[HISS] Mn6Co5Ni (Immm), (001) surface, 6.0 Å film (remark: doubtful: it includes the strain energy of another functional's geometry): surface energy = 0.87 J m-2
[DFT-PBEsol] tetragonal Al₂Co₄ScZr (P4/mmm): bulk modulus B = 157 GPa
[DFT-PBEsol] orthorhombic Ni₄ZrSc₂Si₄ (Immm): formation energy from the elements = -0.94 eV/atom
[sX-LDA] B1 PbS: theoretical maximum gap around the Fermi energy = 0.530 eV, theoretical occupied-unoccupied gap = 0.530 eV [expt.: band gap 0.41 eV (cubic, 298 K)]
[hybrid DFT (HSE06)] FeCoHfSi2 (I-4m2): theoretical E_gap = 0.00 eV
[hybrid DFT (HSE06)] hexagonal In₃PtIr₂Mg₃(101̄0) slab (P6̄2m), 13.2 Å slab: DOS within ~0.2 eV of E_F = 0.317 states/eV per atom
[DFT (r2SCAN)] triclinic BiLa₆As₃Te₂ (P1̄), Lu dopant on a La site (next to 3 As, 2 Bi and 1 Te), substituted fraction x = 1/18: energy of substitution = 0.83 eV
[PBEsol+D3(BJ)-ATM] NbO-type MoN, C dopant on a N site, substituted fraction x = 1/12: energy of substitution = 2.61 eV
[PBEsol+DMFT] TiMnRh2 (P4/mmm), Cu substituting for Mn, 1 in 8: largest screened d-shell local moment in the paramagnetic phase = 4.047 μB, largest instantaneous d-electron local moment = 4.134 μB
[r2SCAN+rVV10] orthorhombic Pd₂MgCa₂(100) slab (Immm), 10.8 Å slab: electron work function = 3.22 eV
[DFT-PBEsol] Ba2GeO2Te2 (P21/m), (010) surface, 15.9 Å film: mean nearest-neighbour distance = 2.243 Å, z_max − z_min of the slab's atomic positions = 14.29 Å, shortest interatomic distance = 1.784 Å
[r2SCAN+D3(BJ)-ATM] monoclinic OsK₂Cs₂O₄ (C2/m), Sb dopant on an Os site, substituted fraction x = 1/4: total spin moment per cell = 7 μB, highest spin moment of any atom = 0.957 μB
[DFT (LDA)] trigonal GaInSTe (P3̄m1), two-dimensional (2D) nanosheet, thickness 1 layer (remark: doubtful: it includes the strain energy of another functional's geometry): formation energy from the elements = -0.31 eV/atom
[DFT (LDA)] Ga2Al2N3P (R3m), neutral P-on-Ga antisite (next to 1 N), 32-atom cell, from the pure elements (remark: doubtful: it includes the strain energy of another functional's geometry): defect formation enthalpy ΔH_f = 0.54 eV
[DFT (r2SCAN)] Pb4SnS4Se (Imm2) (remark: doubtful): hole effective mass m_h* harmonically averaged over directions = 0.115 m_0
[r2SCAN+SOC] SrPt2In2 (C2/m): mean atomic volume = 23.9 A^3/atom
[hybrid DFT (HSE06)] monoclinic ZnNi₈Ir₂(001) slab (C2/m), 10.9 Å slab: electron work function = 4.48 eV
[hybrid DFT (HSE06)] tetragonal VSc₂AsO₈ (I4̄m2): mean atomic volume = 11.7 A^3/atom
[DFT (r2SCAN)] YFeF6 (C2/m), sheet, 2 layers: CBM depth below vacuum = 6.38 eV
[hybrid DFT (HSE06)] monoclinic ordered Cd₀.₆Hg₀.₄Se (Cm), Sb dopant on a Se site (site 3 of 5), substituted fraction x = 1/15 (remark: doubtful: it includes the strain energy of another functional's geometry): energy of substitution = 2.46 eV
[DFT (LDA)] triclinic Zn₁₀S₂TeSe₇ (P1), near pair (remark: doubtful: it includes the strain energy of another functional's geometry): binding energy E_b of the defect pair (negative for attraction) = -0.003 eV
[MACE-MPA-0 (machine-learned potential)] Ca3Ag7Zn2 (R-3m): lowest zone-centre optic mode frequency (negative when imaginary) = 43.78 1/cm
[HISS] beta-MoMgO₄ (C2/m), Ga dopant on a Mg site (site 2 of 2), with 25% gallium: theoretical maximum gap around the Fermi energy = 3.080 eV, theoretical occupied-unoccupied gap = 2.387 eV, total spin moment per cell = 1 μB [expt.: undoped MoMgO4 (C2/m): band gap 4.97 eV (single crystal, optical absorption edge)]
[DFT (r2SCAN)] tetragonal ZrHf₄C₂N₃ (I4mm), neutral vacancy on the Zr sublattice, 50-atom host supercell, chemical potentials taken from the elemental phases: defect formation enthalpy ΔH_f = 6.24 eV